DFT results

SevenNet-0 (machine-learned potential) gives KAgF3 (No. 140) a ΔE_f of -1.83 eV/atom.
r2SCAN+SOC gives Sc2GaAlN4 (No. 123) a B_0 of 219 GPa.
PBEsol predicts that VNbO4 (No. 119) (-1% (001) biaxial strain) has a mean atomic volume of 11.9 A^3/atom.
LDA gives rock-salt NaBr (No. 225) (remark: without LO-TO splitting) an ω_max(Γ) of 154 1/cm. Measurements on NaBr (Fm-3m) find a highest zone-centre phonon of 135 cm⁻¹ (film, far-infrared transmission).